formula	space group	system	expt.	method	remark	result
wurtzite GaP	P63mc	-	GaP (wurtzite, P63mc): band gap 2.13 eV (nanostructure, 4 K)	PBE	-	calculated smallest direct gap 1.286 eV
Hf$_{5}$C$_{2}$N$_{3}$	R$\bar{3}$m	-2.4% biaxial strain parallel to (0001)	-	PBE	-	mean density of states in a window of roughly ±0.2 eV centred on E$_{F}$ 0.235 states/eV per atom; ΔE vs. the undeformed cell 24.70 meV/atom; half-trace of the in-plane stress tensor (compression negative) -13.91 GPa
potassium aluminum hafnium oxide KAlHf$_{2}$O$_{6}$	P4/mmm	-	-	SCAN	doubtful: it includes the strain energy of another functional's geometry	formation enthalpy -2.73 eV per atom
rubidium cesium magnesium fluoride RbCsMg$_{2}$F$_{6}$	P4/mmm	-	-	PBEsol	doubtful	directionally averaged hole effective mass (harmonic mean) 2.198 m_0
HfLiTeSe	R3m	under 8 GPa pressure	-	revTPSS	-	mean density of states in a window of roughly ±0.2 eV centred on E$_{F}$ 0.368 states/eV per atom; mean magnitude of the group velocity on the Fermi surface 5.668 10⁵ m/s
Sr$_{3}$O$_{2}$S	P$\bar{3}$m1	-	-	HSEsol	-	calculated smallest direct gap 3.720 eV
Hg$_{2}$SeTe	P$\bar{4}$m2	-	-	PBE	-	cell volume per atom 33.8 Å^3/atom
GeAl$_{2}$HfO$_{6}$	P4/mmm	-	-	LAK	doubtful	effective mass of electrons 0.48 m_0